* Zr2TaSi2 in P4/mbm: PBEsol isotropic shear modulus μ (Hill approximation) 114.9 GPa, E_VRH 280.9 GPa, elastic stiffness coefficient c11 337.0 GPa, elastic stiffness coefficient c12 88.30 GPa, elastic stiffness coefficient c13 108.8 GPa, elastic stiffness coefficient c33 242.0 GPa
* CaMgNi₃O₈ in Cm: SevenNet-0 (machine-learned potential) isotropic shear modulus μ (Hill approximation) 35.18 GPa, E_VRH 94.45 GPa, highest Gamma-point phonon wavenumber of the calculated cell 563.6 cm^-1, energy relative to the composition-weighted average of Ca₂Ni₃O₈ and Mg₂Ni₃O₈ in their C2/m forms 13.89 meV atom⁻¹, polycrystalline Poisson's ratio ν (Hill average) 0.342, aggregate compressional wave velocity V_P 5.808 km/s
* NaLiMn₂Cl₆ in R3: LDA isotropic shear modulus μ (Hill approximation) 14.93 GPa, E_VRH 39.70 GPa, highest Gamma-point phonon wavenumber of the calculated cell 264.4 cm^-1, largest local spin magnetic moment μ_spin 4.370 μ_B, MAE (positive for easy axis) 0.004 meV atom⁻¹, MAE per unit volume (positive for easy-axis anisotropy) 0.029 MJ/m³
* Ti₂PtCuAl₂ in P6̄m2: EAM (force field) isotropic shear modulus μ (Hill approximation) 19.56 GPa, E_VRH 54.88 GPa, elastic stiffness coefficient c11 128.5 GPa, elastic stiffness coefficient c12 87.19 GPa, elastic stiffness coefficient c13 56.21 GPa, elastic stiffness coefficient c33 196.6 GPa
* Mg3Mn2SnBr18 in P-1: MACE-MPA-0 (machine-learned potential) isotropic shear modulus μ (Hill approximation) 11.40 GPa, E_VRH 27.97 GPa, highest Gamma-point phonon wavenumber of the calculated cell 235.1 cm^-1, energy relative to the composition-weighted average of MgSnBr₆ and MgMnBr₆ in their R3̄ forms 2.989 meV atom⁻¹, polycrystalline Poisson's ratio ν (Hill average) 0.227, aggregate compressional wave velocity V_P 2.770 km/s
* Ba₄AuPTeS in Pm: PET-OMAD-S (machine-learned potential) isotropic shear modulus μ (Hill approximation) 17.41 GPa, E_VRH 44.35 GPa, highest Gamma-point phonon wavenumber of the calculated cell 211.6 cm^-1, polycrystalline Poisson's ratio ν (Hill average) 0.274, aggregate compressional wave velocity V_P 3.211 km/s, polycrystalline transverse sound velocity 1.792 km/s
* TaV₂Ga in P4/mmm: PET-OMAD-S (machine-learned potential) isotropic shear modulus μ (Hill approximation) 64.94 GPa, E_VRH 172.0 GPa, elastic stiffness coefficient c11 225.6 GPa, elastic stiffness coefficient c12 158.3 GPa, elastic stiffness coefficient c13 105.3 GPa, elastic stiffness coefficient c33 277.8 GPa
* AlSiO3 in P-31m: SevenNet-l3i5 (machine-learned potential) isotropic shear modulus μ (Hill approximation) 70.60 GPa, E_VRH 177.1 GPa, elastic stiffness coefficient c11 328.6 GPa, elastic stiffness coefficient c12 96.61 GPa, elastic stiffness coefficient c13 49.39 GPa, elastic stiffness coefficient c33 140.2 GPa
* La₄CoNi₃O₁₀ in P1̄: MACE-MPA-0 (machine-learned potential) isotropic shear modulus μ (Hill approximation) 33.38 GPa, E_VRH 90.88 GPa, highest Gamma-point phonon wavenumber of the calculated cell 556.8 cm^-1, energy relative to the composition-weighted average of La₂Ni₂O₅ and La₂Co₂O₅ in their C2/c forms -4.270 meV atom⁻¹, polycrystalline Poisson's ratio ν (Hill average) 0.361, aggregate compressional wave velocity V_P 4.850 km/s
* In₃AlP₂As₂ in Fmm2: SevenNet-0 (machine-learned potential) isotropic shear modulus μ (Hill approximation) 24.52 GPa, E_VRH 64.13 GPa, polycrystalline Poisson's ratio ν (Hill average) 0.308, estimated Vickers hardness (empirical correlation) 3.702 GPa, aggregate compressional wave velocity V_P 4.375 km/s, polycrystalline transverse sound velocity 2.305 km/s
* Hf₂Al in P6₃/mmc: PET-OMAD-S (machine-learned potential) isotropic shear modulus μ (Hill approximation) 59.66 GPa, E_VRH 151.4 GPa, elastic stiffness coefficient c11 195.2 GPa, elastic stiffness coefficient c12 95.21 GPa, elastic stiffness coefficient c13 44.51 GPa, elastic stiffness coefficient c33 225.8 GPa
* TiPtCoCu in P2₁/m: PET-OMat-S (machine-learned potential) isotropic shear modulus μ (Hill approximation) 74.83 GPa, E_VRH 197.5 GPa, highest Gamma-point phonon wavenumber of the calculated cell 255.9 cm^-1, polycrystalline Poisson's ratio ν (Hill average) 0.320, aggregate compressional wave velocity V_P 4.980 km/s, polycrystalline transverse sound velocity 2.563 km/s
* Lu₃ScHfN₄ in Cm: PET-OMat-S (machine-learned potential) isotropic shear modulus μ (Hill approximation) 108.8 GPa, E_VRH 263.1 GPa, highest Gamma-point phonon wavenumber of the calculated cell 538.6 cm^-1, energy relative to the composition-weighted average of Sc₄HfN₄ and Lu₄HfN₄ in their I4/m forms 8.826 meV atom⁻¹, polycrystalline Poisson's ratio ν (Hill average) 0.209, aggregate compressional wave velocity V_P 5.317 km/s
* Ag₃MnF₇ in Cm: PET-OMat-S (machine-learned potential) isotropic shear modulus μ (Hill approximation) 9.12 GPa, E_VRH 24.80 GPa, polycrystalline Poisson's ratio ν (Hill average) 0.359, aggregate compressional wave velocity V_P 2.837 km/s, polycrystalline transverse sound velocity 1.329 km/s, θ_D^el 180.8 K
* Pb₃Sn₃Se₂Te₄ in C2/m: PBEsol isotropic shear modulus μ (Hill approximation) 27.92 GPa, E_VRH 70.00 GPa, polycrystalline Poisson's ratio ν (Hill average) 0.254
* Ca₂SF₂ in I4/mmm: PET-MAD-S 1.6 (machine-learned potential) isotropic shear modulus μ (Hill approximation) 21.12 GPa, E_VRH 57.31 GPa, polycrystalline Poisson's ratio ν (Hill average) 0.357
* RbNaMg₂Bi₂ in P4mm: GAM isotropic shear modulus μ (Hill approximation) 6.02 GPa, E_VRH 15.82 GPa, elastic stiffness coefficient c11 38.56 GPa, elastic stiffness coefficient c12 5.70 GPa, elastic stiffness coefficient c13 6.74 GPa, elastic stiffness coefficient c33 18.69 GPa
* HfTiN in C2/m: SevenNet-l3i5 (machine-learned potential) isotropic shear modulus μ (Hill approximation) 58.11 GPa, E_VRH 156.0 GPa, polycrystalline Poisson's ratio ν (Hill average) 0.342, aggregate compressional wave velocity V_P 5.082 km/s, polycrystalline transverse sound velocity 2.489 km/s, θ_D^el 343.8 K
* HfTiNi₂Si₂ in Pmn2₁: SevenNet-0 (machine-learned potential) isotropic shear modulus μ (Hill approximation) 49.39 GPa, E_VRH 135.7 GPa, polycrystalline Poisson's ratio ν (Hill average) 0.374, aggregate compressional wave velocity V_P 5.565 km/s, polycrystalline transverse sound velocity 2.496 km/s, θ_D^el 348.1 K
* cubic GeTe: vdW-DF3-opt2 isotropic shear modulus μ (Hill approximation) 43.75 GPa, E_VRH 101.7 GPa, elastic stiffness coefficient c11 158.6 GPa, elastic stiffness coefficient c12 -3.92 GPa, elastic stiffness coefficient c44 28.15 GPa, polycrystalline Poisson's ratio ν (Hill average) 0.163; vs expt.: GeTe (R3m): shear modulus 20 GPa (resonant ultrasound spectroscopy at room temperature), Poisson's ratio 0.27 (resonant ultrasound spectroscopy at room temperature); GeTe (rhombohedral, R3m): Young's modulus 58.5 GPa (ceramic, 300 K, derived from ultrasonic sound velocities)
* LaScNi2Si2 in P-3m1: PET-OMat-S (machine-learned potential) isotropic shear modulus μ (Hill approximation) 55.70 GPa, E_VRH 142.2 GPa, elastic stiffness coefficient c11 207.3 GPa, elastic stiffness coefficient c12 72.01 GPa, elastic stiffness coefficient c13 61.39 GPa, elastic stiffness coefficient c33 159.1 GPa
* Pd6AgAl2 in Fmmm: MACE-MPA-0 (machine-learned potential) isotropic shear modulus μ (Hill approximation) 46.27 GPa, E_VRH 125.3 GPa, polycrystalline Poisson's ratio ν (Hill average) 0.354, aggregate compressional wave velocity V_P 4.596 km/s, polycrystalline transverse sound velocity 2.187 km/s, θ_D^el 295.2 K
* Ag₃Cu₂ in P4/mmm: EAM (force field) isotropic shear modulus μ (Hill approximation) 36.70 GPa, E_VRH 100.2 GPa, elastic stiffness coefficient c11 189.6 GPa, elastic stiffness coefficient c12 77.48 GPa, elastic stiffness coefficient c13 112.7 GPa, elastic stiffness coefficient c33 132.9 GPa
* MgCd₄Te₅ in R3m: MACE-MPA-0+D3(BJ) (machine-learned potential) isotropic shear modulus μ (Hill approximation) 10.75 GPa, E_VRH 29.51 GPa, elastic stiffness coefficient c11 57.73 GPa, elastic stiffness coefficient c12 31.16 GPa, elastic stiffness coefficient c13 26.77 GPa, elastic stiffness coefficient c33 60.70 GPa